{"compound": "Sr2Au3Ag4", "space_group": "Fmmm", "method": "PBEsol", "average volume per atom [A^3/atom]": 20.9}
{"compound": "ScAlPAs", "space_group": "Cm, monoclinic", "method": "SCAN+rVV10", "average volume per atom [A^3/atom]": 20.6}
{"compound": "Co₃PdNi₄", "space_group": "C2/m, monoclinic", "method": "PET-OMat-S (machine-learned potential)", "average volume per atom [A^3/atom]": 11.4}
{"compound": "Mn3Ge", "space_group": "Pm-3m", "system": "spins parallel", "method": "PBEsol", "average volume per atom [A^3/atom]": 11.6}
{"compound": "Zr2Nb2Ge3", "space_group": "C2/m", "system": "+1.5% biaxial strain in the (001) plane", "method": "PBEsol", "average volume per atom [A^3/atom]": 18.4}
{"compound": "Ca₂MoO₅", "space_group": "C2, monoclinic", "system": "(001) plane strained biaxially by -1.5%", "method": "r²SCAN", "average volume per atom [A^3/atom]": 14.8}
{"compound": "Cd3ZnS3Te", "space_group": "P3m1", "system": "-2% uniaxial strain along [11-20]", "method": "SevenNet-0+D3(BJ) (machine-learned potential)", "average volume per atom [A^3/atom]": 25.6}
{"compound": "CsCr₅Se₈", "space_group": "C2/m, monoclinic", "method": "PBEsol", "average volume per atom [A^3/atom]": 21.3}
{"compound": "VPtAl", "space_group": "P6₃/mmc, hexagonal", "system": "↑↓↑↓ spin stacking of (101̄0) planes", "method": "optPBE-vdW", "average volume per atom [A^3/atom]": 14.7}
{"compound": "Cd₂Hg₃Te₅", "space_group": "I4̄m2, tetragonal", "method": "WC", "average volume per atom [A^3/atom]": 35.3}
{"compound": "AgCu", "space_group": "P4/mmm, tetragonal", "method": "PBEsol", "average volume per atom [A^3/atom]": 14.0}
{"compound": "Sr₂MgPBi", "space_group": "P4/mmm, tetragonal", "method": "PET-MAD-S 1.6 (machine-learned potential)", "average volume per atom [A^3/atom]": 32.7}
{"compound": "C₂₃H₂₅NO₄", "space_group": "P1̄, triclinic", "experimental value": "volume 9.66 Å³/atom (173 K, diffraction)", "method": "r²SCAN+D3(BJ)", "average volume per atom [A^3/atom]": 9.2}
{"compound": "CrB-type ScSi", "space_group": "Cmcm, orthorhombic", "system": "at 8 GPa", "method": "vdW-DF", "average volume per atom [A^3/atom]": 17.5}
{"compound": "Ba₃ScAl₂O₉", "space_group": "P3̄m1, trigonal", "method": "r²SCAN", "average volume per atom [A^3/atom]": 12.8}
{"compound": "Ca₃Mg₆Sb₂NAs₃", "space_group": "P31m, trigonal", "method": "PET-MAD-S 1.6 (machine-learned potential)", "average volume per atom [A^3/atom]": 24.1}
{"compound": "SrTiH₄", "space_group": "R3̄m, rhombohedral", "system": "at 6 GPa", "method": "PET-MAD-S 1.6 (machine-learned potential)", "average volume per atom [A^3/atom]": 9.9}
{"compound": "W₂Mo₂SSe₇", "space_group": "P3m1, trigonal", "system": "(0001) plane strained biaxially by +0.5%", "method": "rev-vdW-DF2", "average volume per atom [A^3/atom]": 20.4}
{"compound": "OsBi₆O₁₂", "space_group": "R3̄, rhombohedral", "system": "at 4 GPa", "method": "MACE-MPA-0 (machine-learned potential)", "average volume per atom [A^3/atom]": 14.9}
{"compound": "Mg4SeSTe2", "space_group": "P1", "method": "PBEsol", "average volume per atom [A^3/atom]": 28.5}
{"compound": "Ba₂WAlO₆", "space_group": "Fm3̄m, cubic", "method": "optPBE-vdW", "average volume per atom [A^3/atom]": 12.8}
{"compound": "ZrInSn", "space_group": "Cmcm", "method": "r²SCAN", "average volume per atom [A^3/atom]": 22.7}
{"compound": "montroydite (HgO)", "system": "ε_[010] = -2.4%, uniaxial", "experimental value": "unstrained HgO (Pnma): volume 16.07 Å³/atom (diffraction)", "method": "MACE-MPA-0+D3(BJ) (machine-learned potential)", "average volume per atom [A^3/atom]": 16.6}
{"compound": "Nb4O5", "space_group": "I4/m", "experimental value": "Nb4O5 (P42/nmc): volume 11.83 Å³/atom (diffraction)", "method": "PBEsol", "average volume per atom [A^3/atom]": 10.7}